Computed values

| compound | space group | system | theory | remark | result | lab value |
|---|---|---|---|---|---|---|
| Ag₅AuIn₂ | #21 | - | LDA | doubtful: it includes the strain energy of another functional's geometry | enthalpy of mixing ΔH_mix from the I4/mmm end members Au₃In and Ag₃In -14.71 meV atom⁻¹ | - |
| ZnCdP₄ | #22 | - | PET-OMAD-S (machine-learned potential) | - | enthalpy of mixing ΔH_mix from the I4122 end members CdP₂ and ZnP₂ -1.001 meV atom⁻¹ | - |
| cinnabar CdTe | #152 | - | HSE06@PBE | - | calculated electronic band gap 0.84 eV | CdTe (F-43m): band gap 1.44 eV |
| 3R-CuAlO₂ | - | substitutional Li on the Cu site, 1 in 7 | r2SCAN | - | unit-cell parameter a 2.848 Å; c-axis lattice parameter 16.91 Å; ⟨d⟩ from the doped site to its 2 NNs 1.852 Å; volume change per atom -0.023 % | - |
| In₄AlAs₅ | #160 | - | PET-OMAD-S (machine-learned potential) | - | ΔE_f -0.23 eV per atom | - |
| (112̄0)-oriented Zr₃NbC₄ surface | #166 | 8.2 Å film | SevenNet-0 (machine-learned potential) | - | surface energy σ 2.97 J m-2 | - |
| TiO | - | (101̄1) thin film, about 7 Å thick, with N for the outermost O | LDA | - | total magnetic moment per atom 0.00 μB per atom | - |
| (112̄0)-oriented Zn₃STe₂ surface | #156 | 6.2 Å film | rSCAN | - | EA 3.66 eV | - |
| (112̄0)-oriented K₂Ba₃Sr₃ surface | #160 | 10.6 Å film | PBE | - | surface energy σ 0.25 J m-2 | - |
| (112̄0)-oriented HfNb₂VC₄ surface | #160 | 6.3 Å film | PBEsol | - | near-Fermi-level density of states (DOS, window half-width ≈ 0.2 eV) 0.452 states/eV per atom | - |
| LiZn | Pm-3m | (110) surface, 4.3 Å film | PBE+D3(BJ) | - | calculated electronic band gap 0.00 eV | - |
| Zr₃GeO₈ | #121 | - | MACE-MPA-0 (machine-learned potential) | - | ΔE_f -3.10 eV per atom | - |